First-principles data

With HSE06 hybrid DFT, we obtain for BaPb3S4 in Cmmm a calculated energy band gap of 1.42 eV.
Calculations on FeCoSe3 in Cmc21 with PBEsol+DMFT yield a largest paramagnetic-state d-shell local moment at long times of 0.275 μ_B, an instantaneous d-shell moment (maximum over sites) of 1.562 μ_B and a quasiparticle mass enhancement 1/Z of 1.453.
Calculations on MnN in I4/mmm (-1% biaxial strain in the (100) plane) with HSE06 hybrid DFT yield a magnetization M of 0.00 Bohr magnetons per atom.
Calculations on YCoIr4 in Cmmm with PET-OMat-S (machine-learned potential) yield an atomic volume of 16.6 A^3/atom.
With DFT-LDA, we obtain for Ru3Cu4Co in Amm2 (on the lattice of Ru3Rh4Co) a N(E) within ~0.2 eV of EF of 1.391 states/eV per atom, a spin polarisation in the vicinity of the Fermi level of -1.02 % and a largest local spin magnetic moment μ_spin of 1.387 μ_B.
With r2SCAN+D3(BJ), we obtain for ZrTiSe4 in P2/m an atomic volume of 23.7 A^3/atom. Measurements on ZrTiSe4 (P2/m) find a volume of 23.13 Å³/atom (diffraction).
Calculations on LaZn4 in Cmcm (+1.8% shear strain between [001] and [100]) with r2SCAN meta-GGA yield a N(E) within ~0.2 eV of EF of 0.538 states/eV per atom, a strain energy of 1.092 meV/atom and a stress in shear of 0.987 GPa.
Calculations on C8H6N2O2S4 in P-1 (at 1.5 GPa) with rVV10 yield a calculated direct gap Eg,dir of 0.940 eV.